Formula	Space group	Case	Functional	Cell volume per atom [Å^3/atom]	expt.
Ti4Al2CN	P-6m2	2 + 2 superlattice	MACE-MPA-0 (machine-learned potential)	13.5	-
Ga3AlP2SbAs	Cm	1 + 1 superlattice	GGA-PBE	23.6	-
Mg3Zn3SSe5	Cm	2 + 2 superlattice	PET-MAD-S 1.6 (machine-learned potential)	23.9	-
PtAu	Cmmm	3 + 3 superlattice	MACE-MPA-0 (machine-learned potential)	17.0	-
CoPdPtNi2	Pm	1 + 1 superlattice	GGA-PBEsol	12.4	-
AgPt	Pmmm	3 + 3 superlattice	GGA-PBE	16.5	-
NiPdGeSi	Pm	2 + 2 superlattice	WC	14.1	-
Sc2TaNbRu4	P4/nmm	2 + 2 superlattice	SevenNet-l3i5 (machine-learned potential)	16.2	-
MgCdTe2	P-4m2	-	PET-OMat-S (machine-learned potential)	35.4	-
Nb3In	Pm-3n	-	SevenNet-l3i5 (machine-learned potential)	19.0	volume = 18.64 Å³/atom (diffraction)
InAl3As2P2	Amm2	1 + 1 superlattice	CHGNet 0.3.0 (machine-learned potential)	23.3	-
RbAgY2F8	P2_1/m	2 + 2 superlattice	LDA	14.7	-
Zn2SeS	P3m1	2 + 2 superlattice	GGA-PBE	21.9	-
CdB	P6_3/mmc	-	PET-OMat-S (machine-learned potential)	15.9	-
InGaNAs	Pc	2 + 2 superlattice	LDA	18.6	-
gallium phosphide	-	-	PBE+D3	20.8	volume = 20.24 Å³/atom (diffraction)